Calculated properties

According to DFT (PBE), PdNi3 (R-3m) (spins ferromagnetic) has a formation energy per atom of 0.1 eV atom⁻¹. At the rev-vdW-DF2 level, AlBN<sub>2</sub> (Pmma) (pressurized to 4.5 GPa) shows a lattice parameter along the a axis of 6.123 Å, a b of 2.726 Å, a cell length c of 5.010 Å, a mass density of 2.614 g cm⁻³, a nearest-neighbor distance averaged over all atoms of 1.536 Å and a shortest N–neighbor distance in the first coordination shell of 1.434 Å. At the revTPSS level, WPdSi (Cm) (lattice fixed to that of WGeSi) shows a D(E) averaged from about 0.4 eV below to about 0.4 eV above E<sub>F</sub> of 0.585 states/eV per atom. According to DFT (LDA), W<sub>2</sub>SeTe<sub>3</sub> (P3m1) (uniaxially strained by +1.2% along [11-20]) has an elastic strain energy of 1.566 meV per atom and a longitudinal stress in uniaxial tension (+) or compression (−) of 1.820 GPa. According to DFT (PBE), SrMgCuSb<sub>2</sub> (P3m1) has an average volume per atom of 28 Å³ per atom. According to Stillinger-Weber (force field), Zn<sub>4</sub>TeSe<sub>2</sub>S (P-42m) (remark: without LO-TO splitting) has a top zone-centre optical mode of 412 1/cm. According to GFN1-xTB (tight binding), Ga<sub>8</sub>SnGeO<sub>16</sub> (P-1) (-3% isotropic strain within the (010) plane) (remark: doubtful: it relaxed to a cell whose proportions differ from the given one's by over 8%) has an average volume per atom of 12 Å³ per atom. At the DFT (PBE) level, Si<sub>5</sub>Ge<sub>4</sub>Sn (R3m) (-0.8% isotropic strain within the (0001) plane) shows a lattice parameter along the a axis of 3.986 Å, a cell length c of 49.65 Å, a mass density of 4.008 g cm⁻³, a nearest-neighbor distance averaged over all atoms of 2.425 Å, a shortest Si–neighbor distance in the first coordination shell of 2.367 Å and a longest Si bond length in the first coordination shell of 2.434 Å. According to PBE+U, La<sub>3</sub>Ga<sub>5</sub>VO<sub>14</sub> (P321) has a magnetic moment of 0.0 μB per atom. In the lab, SrNbO3 (Pnma) shows a volume of 13.07 Å³/atom (diffraction). At the PET-OMAD-S (machine-learned potential) level, cubic perovskite SrNbO<sub>3</sub> (Pm-3m) shows an average volume per atom of 13 Å³ per atom. At the MACE-MPA-0 (machine-learned potential) level, ilmenite LiNbO<sub>3</sub> shows an E − E(C2/m) of -31.80 meV per atom. At the SevenNet-0 (machine-learned potential) level, WMo (R-3m) shows an E − E(Cmmm) of 138.3 meV per atom.